Simulation summary

| Compound | Space group | measured | Functional | Volume [Å³/atom] |
|---|---|---|---|---|
| monoclinic ordered RhSn0.5Ge0.5 | P21/c, no. 14 | - | r2SCAN meta-GGA | 17 |
| monoclinic Na2Pb3ThTe6 | C2/m, no. 12 | - | r²SCAN+rVV10 | 34 |
| cubic WMn5 | F-43m, no. 216 | - | r2SCAN meta-GGA | 13 |
| hexagonal manganese tetrathiomolybdate | P-6m2, no. 187 | - | r²SCAN+rVV10 | 18 |
| BaAc2Tl3 | P4/mmm | - | r2SCAN meta-GGA | 36 |
| orthorhombic Mn8Sn2B3 | Pmmn, no. 59 | - | r2SCAN meta-GGA | 13 |
| rhombohedral ZnSn(SO4)3 | R3c, no. 161 | - | r2SCAN meta-GGA | 14 |
| monoclinic Cs2Be2F7 | C2/m, no. 12 | - | r2SCAN meta-GGA | 17 |
| tetragonal TiCrCu4Al2 | P4/mmm, no. 123 | - | r2SCAN meta-GGA | 13 |
| Rb2PbRh3F12 | R-3m | - | r2SCAN meta-GGA | 16 |
| cubic Fr2AgGaCl6 | Fm-3m, no. 225 | - | r²SCAN+rVV10 | 27 |
| monoclinic Tl2BeI4 | P21, no. 4 | - | r²SCAN+rVV10 | 37 |
| monoclinic SiICl2 | C2/m, no. 12 | - | r²SCAN+rVV10 | 34 |
| tetragonal RhPt9Al2 | P4/mmm, no. 123 | - | r2SCAN meta-GGA | 15 |
| Y2Ni2Sb | P4/mbm | - | r2SCAN meta-GGA | 20 |
| Y3Ir3Al | Cmcm | - | r2SCAN meta-GGA | 21 |
| C10H10O3 | P-1 | volume = 9.65 Å³/atom (298 K, diffraction) | r²SCAN+rVV10 | 9 |
| tetragonal Sr2Au4Ga3Ge | P-4m2, no. 115 | - | r2SCAN meta-GGA | 21 |
| tetragonal MgIn2Sn | P4mm, no. 99 | - | r2SCAN meta-GGA | 25 |
| tetragonal SrMn2Si2 | I4/mmm, no. 139 | - | r2SCAN meta-GGA | 19 |
| hexagonal GdHICl | P63mc, no. 186 | - | r²SCAN+rVV10 | 23 |
| tetragonal Mn3Pd12As | P4/mmm, no. 123 | - | r2SCAN meta-GGA | 15 |
| cubic FeNi7 | Fm-3m, no. 225 | - | r2SCAN meta-GGA | 11 |
| orthorhombic Y4NiTe3 | Cmmm, no. 65 | - | r²SCAN+rVV10 | 28 |